First-principles data

GeSi11 (C222, orthorhombic), arsenic atom occupying a germanium lattice site, 1-in-4 replacement / r2SCAN / cell parameter a: 5.461 Å / cell parameter along the b axis: 16.37 Å / unit cell dimension c: 5.449 Å / ⟨dNN⟩ (dopant site, 4-fold coordination): 2.426 Å / atomic volume change ΔΩ/Ω0: -0.233 %
BiAlF6 (R-3, rhombohedral), germanium atom occupying a bismuth lattice site, 1-in-4 replacement / r2SCAN / cell parameter a: 5.128 Å / unit cell dimension c: 14.00 Å / ⟨dNN⟩ (dopant site, 6-fold coordination): 2.024 Å / atomic volume change ΔΩ/Ω0: -3.984 %
SrScSb (I4/mmm, tetragonal), hafnium atom occupying a scandium lattice site, 1-in-10 replacement / r2SCAN / cell parameter a: 4.641 Å / unit cell dimension c: 16.84 Å / ⟨dNN⟩ (dopant site, 8-fold coordination): 3.115 Å / atomic volume change ΔΩ/Ω0: -0.427 %
copper molybdate-III / PBEsol (remark: not the ground state) / cell parameter a: 4.700 Å / cell parameter along the b axis: 4.844 Å / unit cell dimension c: 5.870 Å [measured: a = 4.737, b = 4.872, c = 5.864 Å (crystal structure determination, on the paper's own axes)]
LaNiO3 (R-3c, rhombohedral), lithium atom occupying a nickel lattice site, 1-in-8 replacement / r2SCAN / cell parameter a: 5.438 Å / unit cell dimension c: 13.06 Å / ⟨dNN⟩ (dopant site, 6-fold coordination): 2.000 Å / atomic volume change ΔΩ/Ω0: 0.331 %
Cd7ZnS7Te (R3m) / r2SCAN / cell parameter a: 4.164 Å / unit cell dimension c: 82.23 Å
WIr3, slab model of the (100) surface, approximately 9 Å in thickness, {0001}-oriented with respect to the parent hexagonal axes / PBEsol / cell parameter a: 4.789 Å / cell parameter along the b axis: 5.501 Å / average nearest-neighbour interatomic distance: 2.617 Å / thickness d from the bottommost to the topmost atom: 6.534 Å
Sr2Mg3Ag2 (C2/m, monoclinic) / r2SCAN / cell parameter a: 11.48 Å / cell parameter along the b axis: 4.601 Å / unit cell dimension c: 8.098 Å
La2IrPt3Ga4 (P-4m2, tetragonal) / r2SCAN / cell parameter a: 4.298 Å / unit cell dimension c: 10.43 Å
CaHfN2 (R-3m, rhombohedral) / HSE06 / cell parameter a: 3.279 Å / unit cell dimension c: 16.75 Å
MgNi6Ge6 (P6/mmm) / r2SCAN / cell parameter a: 5.043 Å / unit cell dimension c: 7.790 Å / density: 7.863 g/cm³ / average nearest-neighbour interatomic distance: 2.457 Å / minimum nearest-neighbour distance: 2.429 Å
Nb5B2P (Fmmm, orthorhombic), carbon atom occupying a phosphorus lattice site, 1-in-4 replacement / r2SCAN / cell parameter a: 8.724 Å / cell parameter along the b axis: 8.726 Å / unit cell dimension c: 11.48 Å / ⟨dNN⟩ (dopant site, 10-fold coordination): 2.626 Å / atomic volume change ΔΩ/Ω0: -1.561 %
LiZn2GaO4 (I-42m, tetragonal) / r2SCAN / cell parameter a: 4.508 Å / unit cell dimension c: 8.872 Å
ordered Mg0.75Zn0.25Ga (P-1, triclinic) / r2SCAN / cell parameter a: 3.097 Å / cell parameter along the b axis: 5.520 Å / unit cell dimension c: 9.247 Å
HgZn5Te6 (P-4m2, tetragonal), antimony atom occupying a tellurium lattice site (site 2 of 3), 1-in-12 replacement / r2SCAN / cell parameter a: 4.344 Å / unit cell dimension c: 18.78 Å / ⟨dNN⟩ (dopant site, 4-fold coordination): 2.600 Å / atomic volume change ΔΩ/Ω0: -0.340 %
FeRhNi6 (P4/mmm), Mn substituting for Fe, 1 in 4 / PBEsol / cell parameter a: 5.009 Å / unit cell dimension c: 3.518 Å / ⟨dNN⟩ (dopant site, 12-fold coordination): 2.499 Å / atomic volume change ΔΩ/Ω0: 0.289 %
Ga2GeO5 (Pnnm, orthorhombic) / HSE06 / cell parameter a: 8.133 Å / cell parameter along the b axis: 8.296 Å / unit cell dimension c: 5.844 Å
cubic perovskite TlMnCl3 (Pm-3m), Br substituting for Cl, 1 in 18 / HSE06 / cell parameter a: 5.069 Å / ⟨dNN⟩ (dopant site, 2-fold coordination): 2.643 Å / atomic volume change ΔΩ/Ω0: 1.006 %
B20 RuGe (P213) / r2SCAN / cell parameter a: 4.856 Å [measured: a = 4.85 Å (cubic)]
Ca2AuCuP2 (P-6m2, hexagonal) / PBEsol / cell parameter a: 4.118 Å / unit cell dimension c: 7.836 Å
scheelite-type yttrium orthovanadate / r2SCAN / cell parameter a: 5.027 Å / unit cell dimension c: 11.21 Å [measured: a = 5.04, c = 11.24 Å (powder, X-ray diffraction)]
LaMn12 (I4/mmm, tetragonal) / r2SCAN (remark: doubtful) / cell parameter a: 8.613 Å / unit cell dimension c: 4.966 Å
HfSn3S8 (Pm, monoclinic), niobium atom occupying a tin lattice site (site 2 of 3), 1-in-6 replacement / r²SCAN+D3(BJ) / cell parameter a: 6.314 Å / cell parameter along the b axis: 3.657 Å / unit cell dimension c: 11.84 Å / ⟨dNN⟩ (dopant site, 6-fold coordination): 2.495 Å / atomic volume change ΔΩ/Ω0: -1.017 %
TiMo2Ge6 (C222, orthorhombic) / r2SCAN / cell parameter a: 4.895 Å / cell parameter along the b axis: 8.428 Å / unit cell dimension c: 6.661 Å / density: 8.164 g/cm³ / average nearest-neighbour interatomic distance: 2.618 Å / Ge–neighbour distance averaged over the 10 closest atoms: 2.742 Å